[GFN1-xTB (tight binding)] ordered Sn0.25Si0.75C (space group P3m1): atomic volume = 12 Å³/atom
[PBE+U] GaAg2Eu (space group Pnma): enthalpy of formation = -0.3 eV atom⁻¹
[PET-OMat-S (machine-learned potential)] MnMgTe2 (space group P3m1): atomic volume = 33 Å³/atom
[PET-OMat-S (machine-learned potential)] Mo2W2TaC5 (space group P3m1), P3m1 order with 20% unlike pairs: configurational energy relative to the ordered P3m1 structure containing 7% unlike pairs = -0.626 meV per atom
[LAK] Mg4Cd3S4Se3 (space group R3m), +2.4% biaxial strain in the (11-20) plane (remark: doubtful: the differences between the cells may be largely numerical noise or rounding): m_h* (harmonic average over directions) = 0.546 m₀
[PBE0@PBE] Ga5InP3As3 (space group P3m1), at 4.5 GPa: calculated E_gap = 2.3 eV
[DFT (r2SCAN)] Al3Ga3NSb5 (space group Pmm2) (remark: doubtful: it includes the strain energy of another functional's geometry): enthalpy of formation = 0.0 eV atom⁻¹
[DFT (r2SCAN)] Cd7S4Se3 (space group R3m): electron effective mass m* = 0.12 m₀
[DFT (PBE)] ZrAlC2 (space group P4/mmm): enthalpy of formation = 0.0 eV atom⁻¹
[DFT-LDA] ZrHfAl4C5 (space group R3m), at 1.5 GPa: calculated E_gap = 0.0 eV
[DFT (r2SCAN)] Ti2CaBaO6 (space group Pmm2), +1.5% uniaxial strain along [010]: E(ε) − E(0) = 1.869 meV per atom, uniaxial stress (+ tensile, − compressive) = 3.338 GPa
[MS2] Hf7TaSi8 (space group Pmmm): D(E) averaged from about 0.4 eV below to about 0.4 eV above E_F = 0.485 states/eV per atom
[rev-vdW-DF2] W3VS7Se (space group P3m1), on the lattice of NbW3S7Se: mean nearest-neighbour distance = 2.421 Å, mean V-site bond distance (CN = 6) = 2.370 Å
[PBE+U] ordered Mg0.5Zn0.5O (space group P-6m2): m_h* (harmonic average over directions) = 1.085 m₀
[PET-OMat-S (machine-learned potential)] Ga2RuLi (space group Fm-3m): Voigt–Reuss–Hill shear modulus = 39.11 GPa, VRH-averaged elastic modulus E = 104.9 GPa, second-order elastic constant C11 = 126.7 GPa, second-order elastic constant C12 = 101.8 GPa, second-order elastic constant C44 = 79.89 GPa, Poisson's ratio (Hill) = 0.341
[PET-OMat-S (machine-learned potential)] barium monogermanide (BaGe) (space group Cmcm), +1% uniaxial strain along [001]: atomic volume = 34 Å³/atom; vs lab value: unstrained BaGe (Cmcm): volume 32.45 Å³/atom (diffraction)